Calculated properties

Crystal	Symmetry	System	Functional	Remark	Top optical phonon [cm-1]	experiment
4H-carborundum	-	at 6 GPa	GGA-PBE	without LO-TO splitting	920	SiC (3-layer polytype, F-43m) at ambient pressure: highest zone-centre phonon = 795 cm⁻¹ (Raman)
zinc blende cadmium monosulfide	-	+2% uniaxial strain along [111], other dimensions held	Stillinger-Weber (force field)	without LO-TO splitting	377	CdS (F-43m): highest zone-centre phonon = 246 cm⁻¹ (film, 4.1 nm, 100 K, in situ resonant Raman)
rock-salt KBr	Fm-3m	-	BLYP	without LO-TO splitting	93	KBr (Fm-3m): highest zone-centre phonon = 115 cm⁻¹ (film, far-infrared transmission)
tetragonal Li₄BN₂Cl	P4/mmm	-	GGA-PBEsol	without LO-TO splitting	1661	-
trigonal CdSiCS	P3m1	-0.5% uniaxial strain along [0001]	GGA-PBE	without LO-TO splitting	615	-
rutile tin(IV) oxide	P4₂/mnm	+3.6% shear strain between [001] and [100]	LDA	without LO-TO splitting	750	unstrained SnO2 (rutile, P42/mnm): highest zone-centre phonon = 782 cm⁻¹ (single crystal, B2g)
triclinic AgAlPt₂F₁₂	P1̄	-	PET-MAD-S 1.6 (machine-learned potential)	without LO-TO splitting	631	-
tetragonal CuGaTi₂S₆	P4/mmm	-	MACE-MPA-0 (machine-learned potential)	without LO-TO splitting	379	-
cubic BaCaTiZrO₆	F4̄3m	-	rigid-ion Morse (force field)	without LO-TO splitting	919	-
LaBi2FeO6	R3	-	PET-OMat-S (machine-learned potential)	without LO-TO splitting	554	-
rhombohedral ordered Ge₂.₅Si₀.₅N₄	R3̄m	-	PET-OMat-S (machine-learned potential)	without LO-TO splitting	809	-
trigonal ordered MoSe₁.₅Te₀.₅	P3m1	+1.5% uniaxial strain along [0001]	PBE+D3(BJ)	without LO-TO splitting	342	-
trigonal ordered Si₀.₅Ge₀.₅	P3̄m1	+2.4% biaxial strain in the (11-20) plane, other dimensions held	Tersoff (force field)	without LO-TO splitting	479	Si0.5Ge0.5 (diamond-type random alloy, Fd-3m): highest zone-centre phonon = 490 cm⁻¹ (film, 300 K, Raman scattering)
rhombohedral ordered AlTe₀.₅Se₀.₅	R3m	-	LDA	without LO-TO splitting	454	-
hexagonal CdLa₂P₂Te	P6̄m2	-	PET-OMat-S (machine-learned potential)	without LO-TO splitting	357	-
Sr2TlAsI2	P-6m2	+2.25% biaxial strain in the (0001) plane	GGA-PBE	without LO-TO splitting	159	-